Crystal & Space group & Case & Method & Remark & Result & expt. \\
\hline
CuCs$_2$Cl$_3$Br & I4mm & - & PBEsol & - & C33 30.40 GPa; C44 3.35 GPa; isotropic Poisson ratio (VRH) 0.332; longitudinal wave velocity of the polycrystalline aggregate 2.588 km s⁻¹; transverse sound velocity v$_t$ of the polycrystalline aggregate 1.299 km s⁻¹; elastic Debye temperature θ$_D$ 139.6 K & - \\
BaTiO3 & P21/m & - & GLLB-SC & - & harmonic mean of the directional hole effective masses 2.187 m0 & - \\
Pt$_2$Ni$_2$CoRh & Cm & - & HSE06 & doubtful: it includes the strain energy of another functional's geometry & enthalpy of formation -0.20 eV atom⁻¹ & - \\
BaZn2O3 & Immm & - & vdW-DF-cx & - & frequency of the lowest Γ-point optical mode (negative values denote imaginary frequencies) 94.45 cm^-1 & - \\
CuRhLa$_2$B$_2$N$_2$ & P-4m2 & - & HSE12 & - & mean atomic volume 13.7 Å3/atom & - \\
cubic Laves phase Ni$_2$Pu & - & - & optB86b-vdW & - & DOS near E$_F$ (about ±0.2 eV) 2.252 states/eV per atom; spin polarization P close to the Fermi level 81.12 %; max. atomic spin moment m$_s$ 4.878 μ_B & - \\
Ge$_4$SeTe$_3$ & Pm & +1.6% uniaxial strain along [100] & LDA & doubtful: the gap is so narrow that the bands may be inverted & harmonic mean of the directional hole effective masses 0.148 m0 & - \\
SnCd$_3$Se$_2$Te$_2$ & R3m & - & r2SCAN & - & DOS near E$_F$ (about ±0.2 eV) 0.136 states/eV per atom & - \\
TlAgGeF$_6$ & F-43m & on the lattice of NaTlGeF6 & PBEsol & - & G$_{Hill}$ 8.24 GPa; polycrystalline Young's modulus (Hill) 23.79 GPa; C11 112.7 GPa; C12 48.23 GPa; C44 1.62 GPa & - \\
ZnFeNb$_2$ & P4/mmm & - & HSE06 & - & calculated energy band gap 0.00 eV & - \\
CsLaSn2O6 & P4/mmm & - & rSCAN & - & electron effective mass m* 0.21 m0 & - \\
AuSrP & P-6m2 & - & HSE06 & doubtful: it includes the strain energy of another functional's geometry & enthalpy of formation -0.96 eV atom⁻¹ & - \\
Cl & Cmce & at 1.5 GPa & HSE06+D3 & - & frequency of the lowest Γ-point optical mode (negative values denote imaginary frequencies) 46.23 cm^-1 & - \\
InMoMg$_2$O$_6$ & R3 & -1% biaxial strain in the (0001) plane & HSE06 & - & calculated energy band gap 0.00 eV & - \\
PtCoW$_2$ & Pmmm & - & LAK & - & DOS near E$_F$ (about ±0.2 eV) 0.554 states/eV per atom; Fermi velocity averaged over the Fermi surface 4.631 10⁵ m/s; spin polarization P close to the Fermi level -3.16 %; max. atomic spin moment m$_s$ 1.595 μ_B & - \\
Fr3CuAg2Sb2 & C2/m & - & r2SCAN+D4+SOC & - & calculated lowest direct bandgap 1.534 eV & - \\
Cu7Cd & Fm-3m & - & r2SCAN-L & - & DOS near E$_F$ (about ±0.2 eV) 0.316 states/eV per atom & - \\
Co$_2$Mn$_2$Hf$_3$ & C2/m & - & PBEsol & - & ⟨d$_{NN}$⟩ (Mn site, 2-fold coordination) 2.459 Å & - \\
Hg$_2$SiSe$_4$ & I-42m & - & r2SCAN & - & elastic Debye temperature θ$_D$ 160.7 K & - \\
Ru$_2$BiKO$_6$ & P4/mmm & - & AM05 & - & DOS near E$_F$ (about ±0.2 eV) 0.519 states/eV per atom & - \\
MnBaCO$_3$F$_2$ & P6$_3$/m & spins ferromagnetic & r2SCAN & - & mean atomic volume 12.9 Å3/atom & MnBaCO3F2 (P63/m): volume 12.95 Å³/atom (diffraction) \\
Ni5PtSi3 & Amm2 & - & r2SCAN & - & mean atomic volume 11.7 Å3/atom & - \\
Al$_5$P$_4$Sb & R3m & +0.75% uniaxial strain along [0001] & WC & - & DOS near E$_F$ (about ±0.2 eV) 0.045 states/eV per atom & - \\
Ba4Ca2SnGeTe8 & C2/m & +1.5% shear strain between [001] and [010] & r2SCAN & - & ΔE vs. the undeformed cell 1.001 meV per atom; tangential stress 0.570 GPa & - \\
NiRbO$_6$I & P312 & - & HSE06 & - & calculated lowest direct bandgap 3.235 eV & - \\
AgCs$_2$Br$_7$ & I4/mmm & on the lattice of Rb2AgBr7 & r2SCAN & - & electron effective mass m* 0.22 m0 & - \\
Y2Ni5Si2 & P4/mmm & - & HSE06 & - & calculated energy band gap 0.00 eV & - \\
perovskite cadmium titanium oxide & Pnma & +1.6% uniaxial strain along [001] & GW (G₀W₀@PBE) & - & calculated energy band gap 3.54 eV & unstrained CdTiO3 (Pnma): band gap 2.8 eV (powder, diffuse reflectance) \\
Ba2PtO2F2 & I4/mmm & - & SevenNet-l3i5 (machine-learned potential) & - & compression modulus 83 GPa & - \\
Sn$_2$AgSb & R-3m & P2/m order with 50% unlike pairs & RPA@r2SCAN & - & total energy with respect to the R-3m-ordered phase 0.589 meV per atom & - \\
β-PbO2 & P42/mnm & - & PBEsol & - & calculated energy band gap 0.00 eV & optical gap 1.7 eV (β) \\
Ru6Al4SiGe & C2/m & +0.5% uniaxial strain along [100] & LDA & - & calculated energy band gap 0.00 eV & - \\